## TiSiO4 [F-43m]
PBEsol results
remark: without LO-TO splitting
maximum zone-center phonon frequency (no LO-TO splitting): 1071 cm⁻¹

## VHfCN [P4/mmm], +1% biaxial strain in the (001) plane
PBE results
D(E) averaged from about 0.2 eV below to about 0.2 eV above E_F: 0.695 states/eV per atom
⟨σ_∥⟩ (tension positive): 5.391 GPa

## germanium monosulfide (GeS), atomically thin sheet, +1% biaxial strain in its plane
HSE06@PBE results
calculated energy gap: 2.53 eV

## gallium(III) phosphide (GaP) [R-3m, #166], +0.75% biaxial strain in the (0001) plane
PBEsol results
remark: without LO-TO splitting
maximum zone-center phonon frequency (no LO-TO splitting): 456 cm⁻¹
experiment: unstrained GaP (zinc blende, F-43m): highest zone-centre phonon 367 cm⁻¹ (Raman spectroscopy)

## pre-perovskite lead titanium oxide, +1% uniaxial strain along [001]
PBE results
m_h* (harmonic average over directions): 1.199 m0
energy relative to the unstrained structure: 0.638 meV/atom
uniaxial stress (tension positive): 1.369 GPa

## ordered Hf0.5Ti0.5N [Pmmn, #59]
vdW-DF-C09 results
D(E) averaged from about 0.2 eV below to about 0.2 eV above E_F: 0.304 states/eV per atom

## ordered CuBr1.5I0.5 [P-6m2, #187]
PBE results
D(E) averaged from about 0.2 eV below to about 0.2 eV above E_F: 0.888 states/eV per atom

## half-Heusler VFeSb, on the lattice of NbFeSb
PET-OMat-S (machine-learned potential) results
B_0: 100 GPa

## ordered Ge0.125Si0.875 [P-4m2, #115], -3% biaxial strain in the (001) plane, other dimensions held
Tersoff (force field) results
energy relative to the unstrained structure: 25.98 meV/atom
⟨σ_∥⟩ (tension positive): -7.268 GPa

## ordered Zr0.75Hf0.25O2 [Pmm2, #25], -1.5% uniaxial strain along [100]
PBEsol results
V/N: 11.0 Å³/atom

## Si4C [C2/m, #12]
GFN1-xTB (tight binding) results
V/N: 17.6 Å³/atom

## GeSi3O8 [P3]
rigid-ion Morse (force field) results
V/N: 17.6 Å³/atom

## 3C-silicon carbide, +2% biaxial strain in the (111) plane
HSE06@PBE results
calculated minimum direct energy gap: 5.553 eV
experiment: unstrained SiC (cubic, F-43m): smallest direct gap 6.0 eV (300 K)

## NbMo3N4 [P-6m2], +1% biaxial strain in the (0001) plane, other dimensions held
PBE results
energy relative to the unstrained structure: 4.446 meV/atom
⟨σ_∥⟩ (tension positive): 7.135 GPa

## indium monoselenide (InSe), atomically thin sheet
WC results
calculated energy gap: 1.68 eV

## LaMn3F15 [R3m, #160]
PBE+U results
net magnetization: 0.16 μ_B/atom